Calculated properties

HSE run on ordered Ge0.25Si0.75C (P-43m) finished: calculated band-gap energy = 2.44 eV
LDA run on osmium diantimonide (OsSb2) (Pnnm), (1 0 0) facet, 6.0 Å thick layer finished: calculated band-gap energy = 0.00 eV [expt.: bulk OsSb2 (Pnnm): band gap = 0.2 eV]
r²SCAN+rVV10 run on YPtSb (F-43m) finished: calculated band-gap energy = 0.55 eV [expt.: band gap = 0.16 eV (high-temperature resistivity)]
HSE06+D3(BJ) run on γ-copper(I) iodide(1 1 0) (F-43m), 8.4 Å thick layer finished: calculated band-gap energy = 3.09 eV [expt.: bulk CuI (F-43m): band gap = 3.1 eV (approximate value)]
LDA run on ScLa2AlO6 (R-3) finished: calculated band-gap energy = 4.38 eV
vdW-DF2 run on SeS (P4/mmm), (001) surface, 13.7 Å film finished: calculated band-gap energy = 0.00 eV
GGA-PBEsol run on ordered Hf0.5Zr0.5O2(0 1 0) (Pc), 15.7 Å thick layer finished: calculated band-gap energy = 3.77 eV
r²SCAN run on InGa4P3As2(0 1 0) (Cm), 7.9 Å thick layer finished: calculated band-gap energy = 1.40 eV